LuAgV4O12 in P-1 (-1% biaxial strain in the (001) plane) was studied in MACE-MPA-0 (machine-learned potential), where its elastic strain energy equals 0.963 meV per atom and its ⟨σ∥⟩ (tension positive) equals -0.979 GPa. hexagonal CoGeMn in P6_3/mmc was studied in PBEsol, where its lattice parameter a equals 4.030 angstrom, its cell parameter along the c axis equals 5.032 angstrom, its mass per unit volume equals 8.753 g/cm³ and its avg. NN distance rNN equals 2.390 angstrom. In experiments on it, a = 4.067, c = 5.284 Å (neutron diffraction). Within PBE, pyrite-type magnesium fluoride is found to have a calculated band gap of 7.06 eV. In experiments on MgF2 (P42/mnm), the band gap is 12.0 eV. Within rev-vdW-DF2, orthorhombic CdO6Sn5 in Cmm2 is found to have a lattice parameter a of 5.434 angstrom, a lattice parameter b of 16.15 angstrom, a cell parameter along the c axis of 4.744 angstrom, a mass per unit volume of 6.396 g/cm³ and an avg. NN distance rNN of 2.206 angstrom. Within r2SCAN, trigonal Cd3MgS6Zn2 in P3m1 is found to have an electron effective mass m* of 0.19 mₑ. orthorhombic Si4TaW in Cmme was studied in SCAN (remark: doubtful: it includes the strain energy of another functional's geometry), where its ΔHf equals -0.31 eV/atom. rock-salt TiC in Fm-3m was studied in PBE, where its mass per unit volume equals 4.886 g/cm³, its avg. NN distance rNN equals 2.167 angstrom, its lattice parameter a equals 4.334 angstrom and its Ti-site bond length averaged over the 6 nearest neighbours equals 2.167 angstrom. As measured, TiC (Fm-3m) has a density of 4.93 g/cm³ (cubic, 293 K) and a = 4.327 Å. hexagonal BSi2Ti6 in P-62m (+1% isotropic strain within the (0001) plane) was studied in r2SCAN, where its calculated band gap equals 0.00 eV. thallium indium disulfide-III in P6_3/mmc was studied in PBEsol, where its V/N equals 23.2 Å^3/atom. In the lab, TlInS2 (P63/mmc) shows a volume of 23.63 Å³/atom (diffraction). InGa2AlO6 in R3 was studied in PBE, where its static dielectric constant κ equals 15.0. Within PBEsol, hexagonal AuInO2 in P6_3/mmc (remark: doubtful) is found to have an electronic density of states near the Fermi level (within about 0.2 eV) of 0.065 states/eV per atom. CdHgTe2 in P-4m2 was studied in PBEsol, where its lowest Γ-point phonon frequency excluding acoustic modes (imaginary reported as negative) equals 24.37 cm⁻¹.